Task: estimate the r2SCAN+rVV10 result for Co4N [Pm-3m] (+1.6% biaxial strain in the (001) plane).
Answer: density of states within about 0.2 eV of the Fermi level 0.953 states/eV per atom, spin polarisation near the Fermi level -79.31 %, largest spin moment on one atom 2.109 μB, energy relative to the unstrained cell 7.320 meV/atom and mean in-plane stress, positive in tension 7.139 GPa
Measurements on Co4N (Pm-3m) find an ordered moment of 1.75 μB (film, for Co, 17 K, polarised neutron reflectivity at 0.5 T).

Q: What does BEEF-vdW give for FeB2 [R-3m]?
A: The volume is 7.6 Å³ per atom.
As measured, FeB2 (P6/mmm) has a volume of 8.12 Å³/atom (diffraction).

Q: What does DFT-r2SCAN give for InGaAl₂P₄ [Amm2, No. 38]?
A: The calculated smallest direct gap is 1.740 eV.

Q: What does M05 give for SrCaCd₄O₆ [C2, No. 5]?
A: The calculated band gap is 3.14 eV.

Q: What does r2SCAN+SOC give for ZrPtGa [P63/mmc] (-0.75% uniaxial strain along [11-20])?
A: The density of states within about 0.2 eV of the Fermi level is 0.593 states/eV per atom, the energy relative to the unstrained cell is 0.650 meV/atom and the uniaxial stress, positive in tension is -1.585 GPa.

Task: estimate the DFT-PBEsol result for HgGa₄P₄Te [R3m, No. 160] (-2.4% biaxial strain in the (0001) plane) (remark: without LO-TO splitting).
Answer: top optical phonon 370 cm⁻¹

Task: estimate the DFT-PBEsol result for Sr₃CaAu₄Sb₄ [Fmm2, No. 42].
Answer: energy of formation -0.83 eV per atom

Task: estimate the MS2 result for TiAl₅ [C2/m, No. 12].
Answer: density of states within about 0.2 eV of the Fermi level 0.642 states/eV per atom

Task: estimate the LAK result for InAl₂BSb₄ [Amm2, No. 38].
Answer: calculated band gap 0.00 eV

Q: What does PET-OMat-S (machine-learned potential) give for Ti3Ru2PtFe3Al3 [Imm2]?
A: The transverse speed of sound in a polycrystal is 3.562 km/s and the elastic Debye temperature is 497.4 K.

Q: What does r2SCAN+SOC give for La₅YAu₄In₂ [I4mm, No. 107] (on the lattice of La5YAu4Ag2) (remark: doubtful: the average over energy may be far from the value at the Fermi level itself, and can even change the other way)?
A: The density of states within about 0.4 eV of the Fermi level is 0.756 states/eV per atom.

Q: What does DFT-r2SCAN give for CaPdAgZn [R3m, No. 160]?
A: The density is 6.420 g/cm³, the mean distance to the nearest neighbour is 2.707 Å, the lattice constant a is 4.441 Å, the lattice constant c is 14.52 Å and the mean distance from the Ag site to its 10 nearest neighbours is 2.897 Å.